First-principles data

Experiment gives LiGaO2 (Pna21) a volume of 10.75 Å³/atom (diffraction).
Task: estimate the MACE-MPA-0 (machine-learned potential) result for LiGaO2 (Fd-3m, #227).
Answer: V/N 9.0 Å3/atom

Task: estimate the DFT (PBEsol) result for MgCd2Se2Te (P3m1, #156).
Answer: me* 0.08 m_e

Task: estimate the HSEsol result for VHfZrNbO8 (I-4) (at 4.5 GPa).
Answer: total magnetic moment per atom 0.17 Bohr magnetons per atom

Task: estimate the DFT (PBE) result for CdZn2Te3 (P3m1, #156).
Answer: calculated energy gap 0.71 eV